CoPd [Cmcm]; r²SCAN; magnetic polarization J 1.06 T; spin polarization at the Fermi level -60 % [measured: CoPd (alloy, Fm-3m): saturation moment per atom 1.165 μB (magnetic induction)]
NaFe(TeO3)2 [Pbca]; r2SCAN+U; net magnetization 0.0 μB per atom
Y3ZrIn4 [P4/mmm]; r²SCAN; slope of ln(magnetic moment) vs. ln(volume) 0.74; hydrostatic bulk modulus 67.0 GPa
HfCoZn [Cmcm]; r²SCAN; zz component of the Hf electric-field-gradient tensor in its principal axis system 11.9 ×10²¹ V/m²; η of the EFG at Hf 0.55; magnitude of CQ(Hf) 967 MHz; highest-frequency Hf NQR line 201 MHz; zz component of the Co electric-field-gradient tensor in its principal axis system -1.32 ×10²¹ V/m²; η of the EFG at Co 0.81